Simulation summary

Formula & Symmetry & System & lab value & Method & V/N [Å^3/atom] \\
\hline
In4N2PAs & I-4, tetragonal & +3% biaxial strain in the (001) plane & - & vdW-DF2 & 23.4 \\
Cu2O & Pn-3m, cubic & - & volume = 12.97 Å³/atom (diffraction) & rigid-ion Morse (force field) & 13.0 \\
La2SnN & R-3m, rhombohedral & - & - & SevenNet-l3i5 (machine-learned potential) & 24.6 \\
KGeAs & P3m1, trigonal & - & - & SCAN+rVV10 & 26.7 \\
SnSe & P3m1 & -1.2% biaxial strain in the (0001) plane & unstrained SnSe (Fm-3m): volume = 27.27 Å³/atom (diffraction) & r²SCAN+rVV10 & 30.3 \\
CuAg & P4/nmm & - & - & vdW-DF3-opt1 & 14.2 \\
1T-PdSe2 & P-3m1 & - & PdSe2 (Pbca): volume = 21.20 Å³/atom (diffraction) & DFT (PBEsol) & 19.2 \\
Ta4Nb2Mo & Cmmm, orthorhombic & - & - & DFT (PBEsol) & 17.7 \\